Simulation summary

compound	space group	case	method	remark	result	lab value
hexagonal FeSb (iron antimonide)	P63/mmc	-	DFT-PBEsol	doubtful	density ρ 8.973 g/cc; mean nearest-neighbour (NN) spacing 2.528 Å; lattice parameter along the a axis 3.912 Å; cell length c 4.960 Å; average Sb-site bond length (6 nearest neighbors) 2.577 Å	density 8.05 g/cm³ (hexagonal, X-ray diffraction), a = 4.06, c = 5.13 Å (NiAs type, composition may deviate from nominal)
Al4AsSb3	Cmmm	-	DFT (r2SCAN)	-	density ρ 5.443 g/cc; mean nearest-neighbour (NN) spacing 2.883 Å; lattice parameter along the a axis 6.957 Å; cell parameter along the b axis 13.92 Å; cell length c 3.454 Å; average Al-site bond length (13 nearest neighbors) 3.157 Å	-
hexagonal PdSe (palladium selenide)	P63/mmc	-	DFT (r2SCAN)	-	Fermi-surface average of v_F 4.503 10⁵ m/s	-
double perovskite Sr2CrMoO6	Fm-3m	-	DFT (r2SCAN)	doubtful: differences from other cells or methods may come from unequal k-meshes, smearings or other settings	largest atomic spin magnetic moment 2.189 Bohr magnetons	-
tetragonal TaZr2P3 (tantalum zirconium phosphide)	I4/mmm	-	PET-OMat-S (machine-learned potential)	without LO-TO splitting	top zone-centre optical mode 358 cm-1	-
ordered InSe0.5S0.5	-	freestanding sheet, biaxial strain ε_∥ = +1.2%	DFT (LDA)	doubtful	ionization potential 6.4 eV	-
GeSc2Se2Te2	-	sheet, -0.5% biaxial strain in its plane	DFT-PBEsol	-	calculated band-gap energy 0.0 eV	-
tetragonal Y2PN	P4/mmm	-	PW91	-	calculated band-gap energy 0.0 eV	-
D022 NbAl3	-	-	DFT (LDA)	-	lowest zone-centre optic mode frequency (negative when imaginary) 174.4 cm-1	-
BiScO3	P3m1	-	DFT-PBEsol	-	E_form -2.3 eV/atom	-
tetragonal ordered Sn0.125Si0.375Ge0.5	P-4m2	-0.8% uniaxial deformation along [001]	DFT (r2SCAN)	-	m_h* (harmonic average over directions) 0.129 m₀; elastic strain energy 0.476 meV/atom; uniaxial stress (tension positive) -0.830 GPa	-
L10 NiPt	P4/mmm	-	DFT-PBEsol	-	density ρ 16.42 g/cc; mean nearest-neighbour (NN) spacing 2.603 Å; lattice parameter along the a axis 2.683 Å; cell length c 3.565 Å; minimum Pt–neighbor distance d_min 2.603 Å	-
orthorhombic VTaO4 (vanadium tantalum oxide)	Cmmm	(100) in-plane biaxial strain of +1%	PET-OMat-S (machine-learned potential)	-	average volume per atom 12 Å^3/atom	-
monoclinic Na3AlP2 (sodium aluminum phosphide)	C2/c	(001) in-plane biaxial strain of -4.5%	DFT (r2SCAN)	-	average volume per atom 21 Å^3/atom	unstrained Na3AlP2 (Ibam): volume 22.63 Å³/atom (diffraction)
orthorhombic Sr-Al-Ga compound SrAl3Ga	Cccm	-	DFT-PBE	-	average volume per atom 22 Å^3/atom	-
Ge3Sn2C3	P3m1	-	DFT-PBE	-	D(E) averaged from about 0.2 eV below to about 0.2 eV above E_F 0.319 states/eV per atom	-
hexagonal MnTe (manganese telluride)	P63/mmc	+1% uniaxial deformation along [11-20]	DFT-PBEsol	not the ground state; doubtful	average volume per atom 21 Å^3/atom	unstrained MnTe (Fm-3m): volume 26.73 Å³/atom (diffraction)
monoclinic GeSiP2O	Cc	-	DFT-PBEsol	-	m_h* (harmonic average over directions) 0.654 m₀; G_VRH 32.05 GPa; isotropic Young's modulus in the Voigt–Reuss–Hill (VRH) scheme 72.64 GPa; polycrystalline Poisson's ratio ν (Hill average) 0.133; polycrystalline longitudinal sound velocity 4.872 km s⁻¹	-
fluorite-type NbH2	-	-	DFT (LDA)	-	C44 91.89 GPa; polycrystalline Poisson's ratio ν (Hill average) 0.317; polycrystalline longitudinal sound velocity 6.698 km s⁻¹; speed of sound (shear waves, polycrystal) 3.470 km s⁻¹; Debye characteristic temperature from elastic data 589.2 K	-
trigonal ordered In0.5Ga0.25Al0.25N	P3m1	(0001) in-plane biaxial strain of +1%	DFT-PBE	-	electron effective mass m* 0.10 m₀	-
monoclinic WTaS2Te2	Pm	-	PBE+D3(BJ)	-	calculated band-gap energy 0.0 eV	-
hexagonal NbV6Ru6B8 (niobium vanadium ruthenium boride)	P6/m	-	DFT-PBE	-	average volume per atom 11 Å^3/atom	-
monoclinic ordered Ga0.8Al0.2P0.2As0.8	Cm	-	DFT-PBEsol	-	shortest Al–neighbor distance in the first coordination shell 2.444 Å; longest Al bond length in the first coordination shell 2.453 Å	-
tetragonal Sr3Ti2PbO9 (strontium titanium lead oxide)	P4/mmm	-	DFT-PBE	-	calculated band-gap energy 0.6 eV	-